Calculated properties

Task: estimate the r2SCAN+rVV10 result for ordered TlCl0.5I0.5 (space group Amm2).
Answer: hole mass (harmonic mean over directions) 0.378 m_e

Q: What does DFT-PBEsol give for hafnium mononitride (space group P63/mmc)?
A: The density of states within about 0.2 eV of the Fermi level is 0.271 states/eV per atom and the mean Fermi velocity is 5.180 10⁵ m/s.

Task: estimate the DFT (LDA) result for SnGe (space group Pmna) (-0.5% biaxial strain in the (001) plane).
Answer: computed band gap 0.00 eV

Task: estimate the PET-MAD-S 1.6 (machine-learned potential) result for ZrSiC2 (space group P3m1).
Answer: formation energy -0.14 eV/atom

Q: What does DFT-PBEsol give for Ti4CN (space group I-4m2)?
A: The volume is 12.7 Å³/atom.

Q: What does DFT (LDA) give for Mg3SSeTe (space group P3m1)?
A: The mean electron effective mass is 0.20 m_e.

Task: estimate the DFT-PBEsol result for PbCdSSe (space group R3m) (under biaxial strain of +2% in the (10-10) plane, other dimensions fixed) (remark: doubtful).
Answer: energy relative to the unstrained cell 7.588 meV/atom

Task: estimate the DFT-PBE result for ordered Sn0.25Si0.75O2 (space group Immm) (-3% (010) biaxial strain).
Answer: energy relative to the unstrained cell 33.90 meV/atom and mean in-plane stress, positive in tension -20.91 GPa

Q: What does hybrid DFT (HSE06) give for Sn2HfGeO8 (space group Imm2)?
A: The computed band gap is 3.12 eV.

Q: What does DFT-PBEsol give for hexagonal-diamond Ge (space group P63/mmc) (+2.4% uniaxial strain along [11-20], other dimensions held) (remark: without LO-TO splitting)?
A: The highest zone-center phonon frequency is 281 cm-1.
Experimentally, unstrained Ge (4-layer polytype, P63/mmc) has a highest zone-centre phonon of 299 cm⁻¹ (powder, Raman).

Task: estimate the PBE+U result for Cr2Cs2Sb2O7 (space group C2/m).
Answer: formation energy -1.89 eV/atom

Q: What does rev-vdW-DF2 give for Nb3Sb (space group Pm-3n)?
A: The density of states within about 0.2 eV of the Fermi level is 0.589 states/eV per atom.

Task: estimate the DFT (r2SCAN) result for GaAl4P5 (space group Cm) (remark: doubtful: it includes the strain energy of another functional's geometry).
Answer: formation energy -0.70 eV/atom

Task: estimate the DFT-PBEsol result for Re4Y2SiGeC2 (space group Amm2) (under biaxial strain of +1.6% in the (001) plane, other dimensions fixed).
Answer: mean distance to the nearest neighbour 2.221 Å, shortest distance from Ge to its first shell of neighbours 2.549 Å and longest distance from Ge to its first shell of neighbours 2.553 Å

Q: What does HSE06+D3(BJ) give for a sheet of GeAsSe (+3% biaxial strain in its plane)?
A: The ionization energy is 6.25 eV.

Task: estimate the DFT-PBE result for ordered Si0.5Ge0.5 (space group P-6m2) (under uniaxial strain of +1.6% in the [11-20] direction).
Answer: volume 22.2 Å³/atom

Q: What does DFT-PBE give for zinc-blende CdTe (space group F-43m) (at 4 GPa)?
A: The hole mass (harmonic mean over directions) is 0.167 m_e.
In the lab, CdTe (F-43m) at ambient pressure shows a hole mass of 0.72 m_e.

Task: estimate the PET-OMat-S (machine-learned potential) result for zinc(II) sulfide (space group P3m1) (under uniaxial strain of +1.6% in the [1-100] direction).
Answer: energy relative to the unstrained cell 1.546 meV/atom and uniaxial stress, positive in tension 1.513 GPa

Q: What does DFT-PBE give for ZnCu2Ni (space group P4/mmm) (+3% strain along the [001] axis, no transverse cell relaxation) (remark: without LO-TO splitting)?
A: The highest zone-center phonon frequency is 231 cm-1.

Q: What does DFT-PBE give for an isolated sheet of calcium hydride iodide?
A: The mean electron effective mass is 0.63 m_e.

Task: estimate the DFT-PBEsol result for LiBGeO4 (space group I-4) (+2.4% (001) biaxial strain).
Answer: energy relative to the unstrained cell 4.635 meV/atom and mean in-plane stress, positive in tension 3.090 GPa

Task: estimate the PBEsol+SOC result for HfO2 (space group P42/nmc).
Answer: mean electron effective mass 0.88 m_e

Task: estimate the DFT-PBEsol result for YScInN3 (space group Cmmm).
Answer: density 6.297 g/cm³, mean distance to the nearest neighbour 2.290 Å, lattice constant a 4.683 Å, lattice constant b 14.02 Å and lattice constant c 4.669 Å

Task: estimate the SevenNet-l3i5 (machine-learned potential) result for CdSe (space group Fm-3m).
Answer: volume 23.8 Å³/atom
In the lab, CdSe (P63mc) shows a volume of 28.05 Å³/atom (diffraction).

Task: estimate the DFT-PBE result for Ti3SrBa2O9 (space group P3m1) (remark: without LO-TO splitting).
Answer: highest zone-center phonon frequency 757 cm-1

Q: What does DFT-PBE give for rock-salt VC (space group Fm-3m) (-0.8% biaxial strain in the (001) plane)?
A: The volume is 8.9 Å³/atom.
In the lab, unstrained VC (Fm-3m) shows a volume of 9.14 Å³/atom (diffraction).

Q: What does AM05 give for Ga2Sc2YN5 (space group Imm2)?
A: The computed band gap is 0.70 eV.

Q: What does DFT-PBEsol give for MoTiB2 (space group I41md) (on the lattice of MoMnB2)?
A: The density of states within about 0.2 eV of the Fermi level is 0.208 states/eV per atom.

Task: estimate the PW91 result for Ni2IrFe (space group Pmm2) (pressurized to 3 GPa).
Answer: density of states within about 0.2 eV of the Fermi level 1.273 states/eV per atom, spin polarisation near the Fermi level -6.70 % and largest spin moment on one atom 2.743 μB

Q: What does PW91 give for ordered Sn0.25Si0.25Ge0.5 (space group R3m) (+1% (10-10) biaxial strain)?
A: The density of states within about 0.2 eV of the Fermi level is 0.041 states/eV per atom.

Task: estimate the DFT-PBE result for Tb2Co3Si (space group P63/mmc).
Answer: volume 15.4 Å³/atom

Task: estimate the DFT-PBEsol result for Sr2ZnReO6 (space group Fm-3m).
Answer: formation energy -2.39 eV/atom